Compound	Space group	System	Method	Remark	V/N [Å³ per atom]	lab value
Fe$_{10}$CoPd	C2/m	uniaxial [010] strain of -2%	r2SCAN	-	12.0	-
Ba$_2$ZrS$_2$Te$_2$	I4/mmm	uniaxial [001] strain of +1.5%	PBEsol	-	30.8	-
Sc$_2$ZnCoGa$_4$	Amm2	-	r2SCAN	-	15.9	-
Be$_2$BO$_3$H	R$\bar{3}$c	(0001) in-plane biaxial strain of +1.5%	PBEsol	-	9.8	-
Ga4Fe4C	I4/mmm	-	MACE-MPA-0 (machine-learned potential)	-	12.4	-
FeZn$_2$Al$_6$	P$\bar{6}$2m	(0001) in-plane biaxial strain of -0.5%	r2SCAN	-	14.5	-
InB$_3$N$_3$P	Amm2	-	SCAN	-	14.4	-
C$_7$H$_9$NO$_2$S	P1	-	SevenNet-0+D3(BJ) (machine-learned potential)	-	9.2	volume = 10.14 Å³/atom (295 K, diffraction)
LiIn$_3$P$_2$Te$_2$	P$\bar{4}$m2	-	PBEsol	-	28.4	-
Li3AgCl4	R3m	-	PBEsol	-	21.4	-
C$_6$N$_4$	Pm$\bar{3}$m	-	rev-vdW-DF2	-	6.6	-
VMoNi$_8$	P4/m	uniaxial [100] strain of -1.6%	PBEsol	-	10.9	-
Ge5SnS5Se	P3m1	at 1.5 GPa	PET-MAD-S 1.6 (machine-learned potential)	doubtful: it relaxed to a cell whose proportions differ from the given one's by over 8%	21.4	-
SrCaPt$_4$Sb$_4$	P4mm	(001) in-plane biaxial strain of +1.5%	OFR2	-	23.0	-
Ni$_7$AuIn$_4$	P$\bar{6}$m2	-	MACE-MPA-0 (machine-learned potential)	-	15.0	-
ZrTi3Co2Si2	Pm	-	PBEsol	-	14.7	-
ZrO2	Pca21	-	LDA	-	11.0	volume = 11.28 Å³/atom (diffraction)
ScGeNO2	Imma	-	MACE-MPA-0 (machine-learned potential)	-	10.3	-
Ni5AgIn9	P31m	-1% biaxial strain in the (0001) plane	PBEsol	-	17.7	-
Ca$_2$GeS$_4$	P2$_1$/m	uniaxial [001] strain of -1.2%	HSE06	-	23.0	-
AuIn$_3$As$_2$Se$_2$	P$\bar{4}$m2	-	SG4	-	27.6	-
VZnCd$_2$In$_3$	C2/m	-	PBEsol	-	20.5	-
ZnHfN$_2$	P3m1	-	r2SCAN	-	12.0	-
C10H24N2NiO6	C2	at 3 GPa	rVV10	-	7.4	C10H24N2NiO6 (C2) at ambient pressure: volume = 8.98 Å³/atom (293 K, diffraction)